According to r2SCAN, the (110) surface of YNiCu (Pmma) (no spin) has a surface formation energy of 1.35 J/m2. According to r2SCAN, the (110) surface of Sr2NiNbO6 (I4/m) has a surface formation energy of 1.35 J/m2. At the PBEsol level, YAu₂Si₂ (I4/mmm, #139) shows a V/N of 18.0 Å3/atom. At the r2SCAN level, Ti₄ZnAl₁₁ (P4mm, #99) shows a V/N of 15.5 Å3/atom. At the r2SCAN level, VO (Pmmn, #59) shows a V/N of 9.7 Å3/atom. Experiment gives VO (Fm-3m) a volume of 8.74 Å³/atom (diffraction). According to r2SCAN, As₄S₄ (C2/c, #15) has a formation enthalpy of -0.17 eV per atom. Experiment gives it a formation enthalpy of -31 kJ/mol for AsS (β, 298.15 K). According to r2SCAN, AgAlS2 (P3m1) has an acceptor ionisation energy in the hydrogen-like model of 38.4 meV, an aB* of a hydrogen-like acceptor of 8.6 Å, a hydrogenic donor ionization energy ED of 7.2 meV, an effective Bohr radius of a hydrogenic donor of 42.9 Å and a static dielectric constant for point-charge screening of 23.2. At the r2SCAN level, Hf₂MoTl (Fm-3m, #225) shows a magnetic moment per atom of 0.00 μB per atom. At the r2SCAN level, Ag₁₆Hg₈AuGe₇S₃₂ (P1, #1) shows a magnetic moment per atom of 0.00 μB per atom. According to r2SCAN+rVV10, AgCd₂GaTe₄ (I-4, #82) has a calculated density of 5.86 g/cm³, an energy relative to the most stable decomposition products of 11 meV per atom and a cohesive energy (E_coh) of 2.76 eV per atom. According to PBEsol, Ti₆CO₂ (P-31m, #162) has a formation enthalpy of -1.51 eV per atom. At the r2SCAN+rVV10 level, BeNi₇C₃₂O₃₂ (R3, #146) shows a formation enthalpy of -0.61 eV per atom. According to HSE06, post-perovskite MgSiO₃ has a calculated Eg of 7.03 eV. As measured, MgSiO3 (enstatite, Pbca) has a band gap of 8.8 eV (300 K, normal-incidence specular reflectance). According to r2SCAN, the (131) surface of TiVIr2 (Cmcm) has a work function of 4.13 eV. According to r2SCAN, ThIr2Si2 (I4/mmm) has a V/N of 17.1 Å3/atom. At the r2SCAN level, Ir7WN16 (P1) shows a magnetic moment per atom of 0.08 μB per atom. At the r2SCAN level, the neutral point defect V_O in La₂ZnO₄ (Cmce, #64) (O-rich) shows an energy of formation of 5.05 eV. According to r2SCAN, UNiRu₂ (P4/mmm, #123) (remark: the magnetic order is undecided) has a largest site-resolved magnetic moment of 0.34 Bohr magnetons, a μ_0M_s of 0.10 T and a magnitude of the spin polarisation P at the Fermi energy of 22 %. At the r2SCAN+U level, Ba₂₄ZnV₇O₄₀ (I-4m2, #119) shows a V/N of 17.5 Å3/atom. At the r2SCAN level, ScCu₆Si₂ (P4/mmm, #123) shows a magnetic moment per atom of 0.00 μB per atom. According to r2SCAN, the Ba₄O₃ (100) surface (Pm-3m, #221) (remark: on the BaO side of (100), N next to Ba, H to Ba and O) has an activation barrier Ea for NH₃(ads) dissociation calculated with the r2SCAN functional of 0.21 eV and an ETS for NH₃ dissociation in r2SCAN of -0.31 eV. At the r2SCAN level, CaAg₂SiS₄ (I222, #23) (remark: no self-trapped carrier was found) shows a STH binding energy of 0.00 eV. According to r2SCAN+rVV10, the La₄CoCu₃ (101) surface (Pm, #6) has a surface formation energy of 0.98 J/m2. According to r2SCAN+rVV10, the orthorhombic BiVO₄ (001) surface has a surface formation energy of 0.66 J/m2. According to r2SCAN+rVV10, LaGdN₂ (R-3m, #166) has a calculated min. direct gap of 0.16 eV. At the r2SCAN level, ZrTiAs2 (P63mc) shows a formation enthalpy of -1.19 eV per atom. At the r2SCAN level, Th₂Cu₂Tl (Cmmm, #65) shows a K0 of 83 GPa. At the r2SCAN, against HSE06's band edges level, the point defect Cu_Ga in GaTaO₄ (Pnc2, #30) shows a depth of the donor charge transition level from the CBM of 4.43 eV, an acceptor level above the VBM of 2.06 eV and a min(ET − EV, EC − ET) for the deepest defect level of 2.06 eV. According to r2SCAN, Ge₁₅RuTe₈Se₈ (P1, #1) has a formation enthalpy of -0.06 eV per atom. According to r2SCAN, YRuIn₅ (P4/mmm, #123) has a V/N of 22.9 Å3/atom. According to r2SCAN, the Zr₂Se₂S (131) surface (C2/m, #12) has a surface formation energy of 0.58 J/m2. According to r2SCAN+rVV10, KPt₂Se₃ (R-3m, #166) has a formation enthalpy of -0.71 eV per atom.